compound & space group & case & method & remark & mean atomic volume [Å³/atom] & experiment \\
\hline
Al7As4Sb3 & No. 160 & - & MACE-MPA-0+D3(BJ) (machine-learned potential) & - & 25 & - \\
lutetia & No. 167 & - & TPSS & doubtful: the result may have an error that comes from the set-up or the analysis & 13 & Lu2O3 (I213): volume = 13.94 Å³/atom (diffraction) \\
WZ indium phosphide & - & under uniaxial strain of -0.8% in the [1-100] direction & DFT (PBEsol) & - & 25 & unstrained InP (F-43m): volume = 25.41 Å³/atom (diffraction) \\
Sc2InHf2N5 & No. 166 & at a pressure of 12 GPa & DFT (PBE) & - & 12 & - \\
MgZnO2 & No. 115 & -1.6% biaxial strain parallel to (110) & DFT (PBE) & - & 12 & - \\
aluminum & No. 220 & - & optB88-vdW & - & 18 & Al (Fm-3m): volume = 16.60 Å³/atom (diffraction) \\
WGe2 & I4/mmm & -0.75% uniaxial strain along [001] & DFT (PBEsol) & - & 15 & - \\
NiPd5Ge2Si & Pm & - & MACE-MPA-0 (machine-learned potential) & - & 15 & - \\
Sr2AlBiO6 & No. 123 & - & MACE-MPA-0 (machine-learned potential) & - & 13 & - \\
FePtNi & No. 156 & +1% biaxial strain parallel to (0001) & optB86b-vdW & - & 13 & - \\
Ba2SnTiO6 & Fm-3m & at 3 GPa & r2SCAN+SOC & - & 13 & - \\
HfZrTi4N6 & C2/m & - & DFT (PBEsol) & - & 10 & - \\
cadmium metastannate & No. 12 & -1% biaxial strain parallel to (001) & MACE-MPA-0 (machine-learned potential) & - & 14 & - \\
InGa3Sb4 & No. 156 & - & DFT (PBEsol) & - & 30 & - \\
cubic aluminum arsenide & - & at a pressure of 4 GPa & MACE-MPA-0 (machine-learned potential) & - & 22 & AlAs (F-43m) at ambient pressure: volume = 22.67 Å³/atom (diffraction) \\
iron palladium & No. 166 & -1% biaxial strain parallel to (10-10) & PET-OMat-S (machine-learned potential) & - & 14 & - \\